First-principles data

Ag2ScInO4 [#164], mobile electrons
functional: HSE06 with spin–orbit coupling
thermoelectric power (TEP) at 600 K with doping of 1e+18 per cubic centimetre: -470 μV/K
thermoelectric power (TEP) at 600 K with doping of 1e+19 per cubic centimetre: -276 μV/K
thermoelectric power (TEP) at 600 K with doping of 1e+20 per cubic centimetre: -108 μV/K

cubic zirconium nitride
functional: r²SCAN
dω/dP of the highest-frequency phonon: 3.7 cm-1/GPa
mode gamma of the highest-energy phonon: 1.98
minimum mode Grüneisen parameter for frequencies at or above 50 cm-1: 1.98
K: 263 GPa
measured: bulk modulus 216 GPa (single crystal, from measured single-crystal elastic constants)